Simulation summary

DFT-r2SCAN run on stannous sulfate, 2D sheet, +1% in-plane biaxial strain finished: electron affinity = 3.4 eV
DFT-PBE run on ZnCdTe2 [P3m1], -0.5% equibiaxial strain in (0001) finished: lattice constant a = 4.474 Å, lattice constant c = 7.457 Å, density = 5.563 g/cm³, mean distance to the nearest neighbour = 2.718 Å, shortest distance from Cd to its first shell of neighbours = 2.808 Å, longest distance from Cd to its first shell of neighbours = 2.843 Å
DFT-PBEsol run on thallium(I) sulfide, 2D sheet finished: theoretical smallest direct gap = 1.475 eV
rev-vdW-DF2 run on Si4C3Ge [P3m1] finished: lattice constant a = 3.046 Å, lattice constant c = 13.33 Å, density = 3.427 g/cm³, mean distance to the nearest neighbour = 1.956 Å
DFT-PBEsol run on SrBaNBr [R3m] finished: volume = 26 Å³/atom
DFT-r2SCAN run on In2TeS [Fmmm], -0.5% equibiaxial strain in (001) finished: energy relative to the unstrained cell = 0.303 meV/atom, mean in-plane stress, positive in tension = -0.295 GPa
rigid-ion Morse (force field) run on TiSrGeO5 [P21/c], +1.2% equibiaxial strain in (001) (remark: doubtful) finished: volume = 13 Å³/atom; vs experimental value: unstrained TiSrGeO5 (P21/c): volume = 12.75 Å³/atom (diffraction)
DFT-HSE06 run on iron phosphorus trisulfide [C2/m] (remark: not the ground state) finished: largest spin moment on one atom = 3.512 μB; vs experimental value: ordered moment = 4.52 μB (monoclinic layered, single crystal, for Fe, 2 K, single-crystal neutron diffraction)
DFT-PBE run on HgMgO2 [P3m1] finished: lowest optical phonon at the zone centre (negative if imaginary) = 46.17 cm⁻¹
B3LYP run on BiSbSTe2 [Pm] finished: theoretical smallest direct gap = 1.104 eV
DFT-PBEsol run on RhFe [Cmmm] finished: net magnetic moment = 1.7 μB/atom; vs experimental value: RhFe (CsCl-type, Pm-3m): saturation moment per atom = 1.85 μB (polycrystal, 52.0 at.% Rh; high-temperature ferromagnetic phase, extrapolated to 0 K, magnetization)
DFT (LDA) run on Sn2Ba3As4 [P21/c], uniaxially strained by +3.6% along [001], zero transverse strain (remark: doubtful) finished: energy relative to the unstrained cell = 8.757 meV/atom
DFT (LDA) run on Ge2NI [Pmn21] finished: mean electron effective mass = 0.54 m_e
LAK run on Ni6PtPd [P4/mmm] finished: net magnetic moment = 0.7 μB/atom
DFT-PBEsol run on In2Sc2YN5 [R3m], +2% equibiaxial strain in (0001) finished: energy relative to the unstrained cell = 12.20 meV/atom, mean in-plane stress, positive in tension = 7.802 GPa
DFT-PBEsol run on InYN2 [R-3m] finished: elastic Debye temperature = 483.9 K
DFT-PBEsol run on GdYbAl2O6 [P-3m1] (remark: 4f levels left out) finished: theoretical band gap = 3.2 eV
DFT-PBE run on VTi2WO8 [Pmmm] (remark: doubtful) finished: largest spin moment on one atom = 1.277 μB
PET-MAD-S 1.6 (machine-learned potential) run on BAlAsSb [P3m1] finished: volume = 21 Å³/atom
DFT-PBEsol run on Cu2FeSiTe4 [Fmm2], -1.6% biaxial strain in the (001) plane finished: lattice constant a = 8.176 Å, lattice constant b = 8.201 Å, lattice constant c = 11.94 Å, density = 5.987 g/cm³, mean distance to the nearest neighbour = 2.526 Å, shortest distance from Cu to its first shell of neighbours = 2.519 Å
PBE0@PBE run on HZO [P21], +2.4% equibiaxial strain in (010) finished: theoretical band gap = 6.5 eV
PET-MAD-S 1.6 (machine-learned potential) run on SnSi2 [Cm] finished: volume = 25 Å³/atom
HSEsol run on Au2SbAsO8 [C2] finished: theoretical smallest direct gap = 3.504 eV
DFT-PBE run on PdTiSi2 [Pmn21], ε_biax = -4.5% in the (001) plane, all other strains zero finished: density of states within about 0.2 eV of the Fermi level = 0.396 states/eV per atom, energy relative to the unstrained cell = 71.39 meV/atom, mean in-plane stress, positive in tension = -19.59 GPa